{"compound": "spinel ZnSc2O4", "method": "rigid-ion Morse (force field)", "incompressibility [GPa]": 168}
{"compound": "Ta2SiC", "space_group": "#166", "method": "r2SCAN+D3(BJ)", "heat of formation [eV per atom]": -0.41}
{"compound": "Mg3Co4Si4", "space_group": "I-43m", "method": "DFT (PBEsol)", "incompressibility [GPa]": 131}
{"compound": "TiNb5Fe4Pd2", "space_group": "I4/mmm", "method": "DFT (PBEsol)", "polycrystalline longitudinal sound velocity [km/s]": 5.989, "aggregate shear-wave velocity VS [km/s]": 3.011, "elastic Debye temperature θD [K]": 415.1}
{"compound": "TaWN", "space_group": "#129", "method": "DFT (PBEsol)", "V/N [Å³/atom]": 12.3}
{"compound": "Zn2Cd2OTe3", "space_group": "C2", "method": "DFT (PBEsol)", "incompressibility [GPa]": 57}
{"compound": "Ga3AlAs3Sb", "space_group": "#160", "system": "+1.2% shear strain between [0001] and [1-100]", "method": "GAM", "remark": "without LO-TO splitting", "highest-frequency Γ mode without LO–TO splitting [cm⁻¹]": 313}
{"compound": "SrCaAl", "space_group": "#129", "system": "on the lattice of SrCaZn", "method": "PET-MAD-S 1.6 (machine-learned potential)", "softest optical mode frequency at q = 0 (negative if unstable) [cm⁻¹]": 82.92}
{"compound": "B4N2AsP", "space_group": "#6", "system": "at 3 GPa", "method": "DFT (PBEsol)", "softest optical mode frequency at q = 0 (negative if unstable) [cm⁻¹]": 158.2}
{"compound": "ordered PbSe0.8Te0.2", "space_group": "#12", "method": "hybrid DFT (HSE06)", "softest optical mode frequency at q = 0 (negative if unstable) [cm⁻¹]": 16.72}
{"compound": "Hg3STeSe", "space_group": "#4", "method": "DFT (r2SCAN)", "frequency of the highest optical mode at Γ in the computed cell [cm⁻¹]": 252.0, "mixing energy relative to Hg3SSe2 and Hg3STe2 in the Cmc21 structure [meV/atom]": 2.521}
{"compound": "ZrTi3B2S2", "space_group": "#156", "method": "HSE12s", "DOS within ~0.2 eV of EF [states/eV per atom]": 0.390}
{"compound": "SrCaAuAs", "space_group": "F-43m", "method": "DFT-LDA", "remark": "doubtful: the gap is so narrow that the bands may be inverted", "electron effective mass [m0]": 0.11}
{"compound": "CaMg5P4", "space_group": "#164", "system": "+2.4% biaxial strain in the (0001) plane, other dimensions held", "method": "DFT (r2SCAN)", "average nearest-neighbor distance ⟨dNN⟩ [Å]": 2.668, "distance from calcium to the closest atom in its first coordination shell [Å]": 3.050, "first-shell Ca bond distance (max.) [Å]": 3.050}
{"compound": "Al2S3", "space_group": "#109", "method": "DFT (PBEsol)", "remark": "doubtful: two programs disagree under PBEsol", "average κL at 300 K [W/m·K]": 5.189, "lattice thermal conductivity perpendicular to the c axis at 300 K [W/m·K]": 5.356, "mean κ_lat of the monoisotopic crystal at T = 300 K [W/m·K]": 5.209}
{"compound": "BaRuTe", "space_group": "#187", "method": "DFT-LDA", "DOS within ~0.2 eV of EF [states/eV per atom]": 1.159}
{"compound": "MgHfSe3", "space_group": "R-3", "method": "PET-OMat-S (machine-learned potential)", "elastic constant C44 [GPa]": 23.82, "Voigt-Reuss-Hill Poisson ratio ν_VRH": 0.315, "polycrystalline longitudinal sound velocity [km/s]": 3.943, "aggregate shear-wave velocity VS [km/s]": 2.049, "elastic Debye temperature θD [K]": 235.6}
{"compound": "Y3LuB4", "space_group": "#8", "system": "+1.6% biaxial strain in the (001) plane", "method": "DFT (r2SCAN)", "DOS within ~0.2 eV of EF [states/eV per atom]": 0.586, "strain energy [meV/atom]": 5.959, "average in-plane stress (σxx + σyy)/2 (tensile > 0) [GPa]": 3.123}
{"compound": "BaCaSe2O6", "space_group": "#148", "method": "DFT (PBEsol)", "elastic Debye temperature θD [K]": 305.4}
{"compound": "In2HfN2", "space_group": "#166", "method": "r2SCAN+D3(BJ)", "remark": "doubtful", "heat of formation [eV per atom]": -0.74}
{"compound": "SnGeSi2O8", "space_group": "#65", "method": "SCAN", "hole effective mass (harmonic mean over directions) [m0]": 1.345}
{"compound": "AgTlTe", "space_group": "#62", "system": "+0.8% biaxial strain in the (001) plane", "method": "DFT (PBEsol)", "softest optical mode frequency at q = 0 (negative if unstable) [cm⁻¹]": 23.21}
{"compound": "C15 NbCo2", "space_group": "#227", "method": "DFT (PBEsol)", "V/N [Å³/atom]": 12.2, "measured": "volume = 12.95 Å³/atom (diffraction)"}
{"compound": "MgZnCuInS4", "space_group": "#82", "system": "+4.5% shear strain between [001] and [110]", "method": "revPBE0", "calculated band gap [eV]": 2.93}
{"compound": "LiTaRuGe", "space_group": "F-43m", "method": "hybrid DFT (HSE06)", "calculated band gap [eV]": 1.30}
{"compound": "MgAs2", "space_group": "I4122", "method": "r2SCAN+rVV10", "V/N [Å³/atom]": 23.9}
{"compound": "Mg3La3Sc3Cd2In", "space_group": "Imm2", "method": "DFT (PBEsol)", "heat of formation [eV per atom]": -0.21}
{"compound": "SnWS4", "space_group": "#8", "method": "r2SCAN+rVV10", "softest optical mode frequency at q = 0 (negative if unstable) [cm⁻¹]": 42.68}
{"compound": "Mn3Mo", "space_group": "#71", "method": "WC", "total magnetic moment per atom [μB/atom]": 0.86}
{"compound": "CoMn", "space_group": "Pm-3m", "method": "DFT (r2SCAN)", "V/N [Å³/atom]": 11.5}
{"compound": "In4SnO8", "space_group": "C2/m", "method": "DFT (PBEsol)", "heat of formation [eV per atom]": -1.58}
{"compound": "HfTi3Al2", "space_group": "P-3m1", "method": "DFT (r2SCAN)", "heat of formation [eV per atom]": -0.35}